InZr$_{2}$C MAX phase, zinc-on-indium substitution ($\mathrm{Zn_{In}}$), x_Zn = 12.5%
functional: DFT (PBEsol)
lattice parameter along the a axis: 3.324 Å
unit-cell edge length c: 14.89 Å
average distance from the impurity site to the 12 nearest atoms: 3.219 Å
change in average atomic volume: -0.672 %

Al$_{4}$GeO$_{8}$ (C2/m, No. 12), tin-on-aluminum substitution ($\mathrm{Sn_{Al}}$) (6-fold site), 1 of 8 replaced
functional: DFT (r2SCAN)
lattice parameter along the a axis: 12.04 Å
unit-cell edge length b: 2.984 Å
unit-cell edge length c: 9.315 Å
average distance from the impurity site to the 6 nearest atoms: 2.163 Å
change in average atomic volume: 6.735 %

CuAl7 (C2/m), Si substituting for Al (site 3 of 4), under -3.6% of biaxial strain in the (001) plane ({111} on the underlying cubic axes), 14.3% Si
functional: DFT (PBEsol)
lattice parameter along the a axis: 9.349 Å
unit-cell edge length b: 5.419 Å
unit-cell edge length c: 4.910 Å
average distance from the impurity site to the 12 nearest atoms: 2.745 Å
change in average atomic volume: -1.047 %

SrBa (Pm$\bar{3}$m, No. 221), potassium-on-barium substitution ($\mathrm{K_{Ba}}$), 1 of 16 replaced
functional: DFT (PBE)
lattice parameter along the a axis: 4.909 Å
average distance from the impurity site to the 8 nearest atoms: 4.256 Å
change in average atomic volume: 0.349 %

LAO (LaAlO$_{3}$) (I4/mcm, No. 140)
functional: DFT (PBE)
lattice parameter along the a axis: 5.387 Å
unit-cell edge length c: 7.672 Å

SnSiGe$_{2}$ (I$\bar{4}$2d, No. 122), -3% biaxial strain in the (001) plane
functional: DFT (PBEsol)
lattice parameter along the a axis: 5.656 Å
unit-cell edge length c: 11.87 Å

rhodium silicide (RhSi) (P2$_{1}$/c, No. 14)
functional: DFT (PBE)
lattice parameter along the a axis: 4.623 Å
unit-cell edge length b: 4.607 Å
unit-cell edge length c: 5.636 Å
ρ: 8.003 g/cc
avg. NN distance r$_{NN}$: 2.426 Å
angle β between the conventional lattice vectors a and c: 115.1 °
experiment: a = 4.588, b = 4.568, c = 5.535 Å (on the paper's own axes); RhSi (cubic, P213): density = 8.513 g/cm³

KNdO2 (R-3m)
functional: DFT (PBE)
lattice parameter along the a axis: 3.625 Å
unit-cell edge length c: 18.79 Å
ρ: 5.018 g/cc
avg. NN distance r$_{NN}$: 2.517 Å
minimum distance between any two atoms: 2.403 Å
experiment: a = 3.59, c = 18.65 Å (α-NaFeO2 type, X-ray powder diffraction), density = 5.15 g/cm³ (α-NaFeO2 type, powder, directly measured, not X-ray density)

NiPtCo$_{2}$Fe$_{2}$ (P4mm, No. 99)
functional: DFT (PBE)
lattice parameter along the a axis: 2.869 Å
unit-cell edge length c: 8.837 Å

Zn$_{3}$Mg$_{2}$O$_{5}$ (Imm2, No. 44), iron-on-zinc substitution ($\mathrm{Fe_{Zn}}$) (site 2 of 2), 1 of 9 replaced
functional: DFT (PBEsol)
lattice parameter along the a axis: 3.232 Å
unit-cell edge length b: 16.09 Å
unit-cell edge length c: 4.576 Å
average distance from the impurity site to the 4 nearest atoms: 1.957 Å
change in average atomic volume: 0.336 %

alpha-aluminum oxide, tin-on-aluminum substitution ($\mathrm{Sn_{Al}}$), 1 of 16 replaced
functional: DFT (PBE)
lattice parameter along the a axis: 4.882 Å
unit-cell edge length c: 13.22 Å
average distance from the impurity site to the 6 nearest atoms: 2.186 Å
change in average atomic volume: 3.913 %

PtAs2 (Pa-3), S substituting for As, 12.5% S
functional: DFT (PBEsol)
lattice parameter along the a axis: 5.980 Å
average distance from the impurity site to the 4 nearest atoms: 2.470 Å
change in average atomic volume: -0.350 %